Computed values

triclinic FeNiPt$_{2}$ [P$\bar{1}$] | PET-OMat-S (machine-learned potential) | volume: 13.2 Å3/atom
tetragonal KLaI$_{4}$ [P4/mmm] | DFT-HSE06 | volume: 43.7 Å3/atom
tetragonal LaAg$_{6}$Si$_{2}$ [P4/mmm] | DFT-r2SCAN | volume: 18.7 Å3/atom
trigonal VTaNbN$_{3}$ [P3m1], at 6 GPa | SevenNet-l3i5 (machine-learned potential) | volume: 10.0 Å3/atom
TiN [P-6m2] | DFT (LDA) | volume: 9.3 Å3/atom [lab value: TiN (Fm-3m): volume = 9.51 Å³/atom (diffraction)]
trigonal NaK$_{5}$P$_{2}$ [P3m1] | DFT-r2SCAN | volume: 33.4 Å3/atom
Mo4Al3 [Fmmm] | MACE-MPA-0 (machine-learned potential) | volume: 15.4 Å3/atom
tetragonal Ta$_{8}$Co$_{2}$AlGa [P422] | PET-OMat-S (machine-learned potential) | volume: 16.5 Å3/atom